CoFeBi2O8 (Cmmm) by WC (remark: doubtful: the result may owe much to the strain of another method's geometry) → max. atomic spin moment m$_{s}$ 1.993 μ_B
MnSnTe$_{4}$Tl$_{2}$ (I$\bar{4}$2m), -1% equibiaxial strain in (001) by DFT-HSE06 → max. atomic spin moment m$_{s}$ 4.482 μ_B
MnO$_{3}$Zn (Cmcm) by vdW-DF2 → max. atomic spin moment m$_{s}$ 2.459 μ_B
USSe (Pnma), +1.5% uniaxial strain along [100], other dimensions held by MVS (remark: doubtful: the cells may be in different spin or electronic states, so their differences needn't come from the stated change) → max. atomic spin moment m$_{s}$ 2.051 μ_B
MnO$_{4}$Rb$_{3}$ (I$\bar{4}$2m) by mBEEF → max. atomic spin moment m$_{s}$ 1.686 μ_B
Cd$_{4}$MnSe$_{4}$Te (I$\bar{4}$) by r2SCANh → max. atomic spin moment m$_{s}$ 4.483 μ_B
manganese orthotellurate (R$\bar{3}$) by TASK → max. atomic spin moment m$_{s}$ 4.630 μ_B, median optical excitation energy 10.35 eV
MoTe$_{8}$VW$_{2}$ (P3m1), under biaxial strain of +1.5% in the (0001) plane, other dimensions fixed by r2SCAN+rVV10 → max. atomic spin moment m$_{s}$ 1.262 μ_B, E(ε) − E(0) 5.282 meV per atom, mean in-plane normal stress in the tension-positive convention 2.152 GPa
Heusler Co$_{2}$FeGe, -1% equibiaxial strain in (110) by DFT-r2SCAN → max. atomic spin moment m$_{s}$ 3.097 μ_B, E(ε) − E(0) 3.079 meV per atom, mean in-plane normal stress in the tension-positive convention -4.282 GPa
LiO$_{6}$RuY$_{2}$ (C2/m), 5 GPa by HLE17 → max. atomic spin moment m$_{s}$ 2.088 μ_B
Cs$_{2}$I$_{6}$U (Fm$\bar{3}$m) by PBEsol+SOC → max. atomic spin moment m$_{s}$ 1.702 μ_B, largest single-atom μ$_{orb}$ (magnitude) 3.353 μ_B
Cl$_{6}$FeKLu (P312) by DFT-r2SCAN → max. atomic spin moment m$_{s}$ 3.610 μ_B
F$_{6}$HoKNaRb (F$\bar{4}$3m) by DFT-r2SCAN → max. atomic spin moment m$_{s}$ 3.888 μ_B
MnSb$_{2}$Sr (P4/nmm) by DFT (LDA) → max. atomic spin moment m$_{s}$ 3.306 μ_B; vs experiment: MnSb2Sr (orthorhombic Pnma): ordered moment = 3.8 μB (for Mn, neutron diffraction)
AuCoNa$_{2}$O$_{4}$ (Pm), 4 GPa by DD-r2SCANH → max. atomic spin moment m$_{s}$ 1.816 μ_B
Li2MnSnSe4 (I-4) by HSE12s → max. atomic spin moment m$_{s}$ 4.547 μ_B